First-principles data

With GGA-PBEsol, we obtain for S replacing N in In2NSb [P-4m2] (1 of 8 replaced) a density of states within about 0.4 eV of the Fermi level of 0.371 states/eV per atom.
With r2SCAN+rVV10, we obtain for a (100)-oriented surface of InGaS3 [C2/m] (8.0 Å thin film) an ionization energy of 7.1 eV.
Calculations on a (001)-oriented surface of WPdSi [Pnma] (7.5 Å thin film) with GGA-PBE yield a surface energy of 1.7 J/m2.
With MACE-MPA-0+D3(BJ) (machine-learned potential), we obtain for antimony(III) sulfide [Pnma] a volume of 24 Å³/atom. In experiments on it, the volume is 24.41 Å³/atom (diffraction).
With r²SCAN, we obtain for Hf replacing Zr in ZrTa4C5 [R-3m] (1 of 4 replaced) (remark: doubtful) a density of states within about 0.4 eV of the Fermi level of 0.253 states/eV per atom.
With GGA-PBEsol, we obtain for a (100)-oriented surface of ordered PtGe0.5Si0.5 [Pmn2_1] (7.3 Å thin film) a work function of 4.9 eV.
With HSE, we obtain for SnPbSi2Ge4 [Pm] (remark: doubtful: the step to a band edge, which was taken from another method's bands, may not hold here) a computed band gap of 0.0 eV.
Calculations on CsRbNa4B2O6 [Pmm2] with r²SCAN yield a hole mass (harmonic mean over directions) of 2.725 m_e.
With GGA-PBE, we obtain for a neutral Al vacancy (site 2 of 3) in aluminium oxide [R-3] (40 atoms/cell) a computed widest gap near the Fermi level of 5.809 eV and a computed gap between filled and empty levels of 0.000 eV. Experimentally, undoped Al2O3 (sapphire, R-3c) has a band gap of 9.0 eV.
Calculations on a neutral N vacancy (site 2 of 3) in Zr2Ti2CN3 [R3m] (32 atoms/cell) with r²SCAN yield a mean outward shift of the defect site's first shell of neighbours of 0.063 Å and a largest shift of a host atom of 0.096 Å.
Calculations on a neutral Si-on-Sn antisite defect in ordered Sn0.25Si0.75 [P-4m2] (32 atoms/cell) with HSE06@PBE yield a computed widest gap near the Fermi level of 0.774 eV and a computed gap between filled and empty levels of 0.774 eV.
With GGA-PBEsol, we obtain for PdTa2S4Te2 [Cm] (remark: doubtful: it includes the strain energy of another functional's geometry) a formation energy of -0.7 eV/atom.
Calculations on MgAlB4 [Immm] with r²SCAN yield a density of states within about 0.4 eV of the Fermi level of 0.128 states/eV per atom.
With r²SCAN, we obtain for a neutral O interstitial defect in 9R-zinc(II) sulfide (24 atoms/cell) a computed widest gap near the Fermi level of 2.489 eV and a computed gap between filled and empty levels of 2.489 eV. Experiment gives undoped ZnS (phase not stated) a band gap of 3.6 eV (bulk).
Calculations on a (001)-oriented surface of scheelite-type hafnium germanate (7.9 Å thin film) with r²SCAN yield an electron affinity of 3.9 eV.
Calculations on a (110)-oriented surface of delta-H4NBr (5.6 Å thin film) with TPSS yield a computed band gap of 4.1 eV.
Calculations on a neutral Ti vacancy (site 1 of 2) in BST 50/50 [Cm] (30-atom supercell, elemental reference states) with MACE-MPA-0+D3(BJ) (machine-learned potential) yield a formation energy of 14.1 eV.
Calculations on the (100) surface of PtPdSn8 [C222] (6.5 Å film) with GGA-PBE yield a computed band gap of 0.0 eV.
With PBE+D3(BJ), we obtain for a free-standing 2D crystal of ordered Zr0.5Ti0.5Br [P3m1] (2-layer stack) a mean distance to the nearest neighbour of 2.686 Å, a height between the outermost atoms of 15.39 Å and a mean spacing of the layers of 9.322 Å.
With r²SCAN, we obtain for the (010) surface of HfZr2N3 [Immm] (9.1 Å film) a density of states within about 0.2 eV of the Fermi level of 0.405 states/eV per atom.
Calculations on a (100)-oriented surface of PtPdSi2 [Pmn2_1] (7.2 Å thin film) with GGA-PBE yield a work function of 4.8 eV.
With DFT-LDA, we obtain for a sheet of O1-CoO2 [P-3m1] (1 layer) a work function of 8.0 eV.
Calculations on InGaAl2S6 [Cm] with PET-OMAD-S (machine-learned potential) yield a volume of 20 Å³/atom.
With GGA-PBEsol, we obtain for delta-tungsten mononitride a formation energy of -0.3 eV/atom. Experiment gives WN (P-6m2) a formation enthalpy of -24.5 kJ/mol (δ, WC-type, 298 K).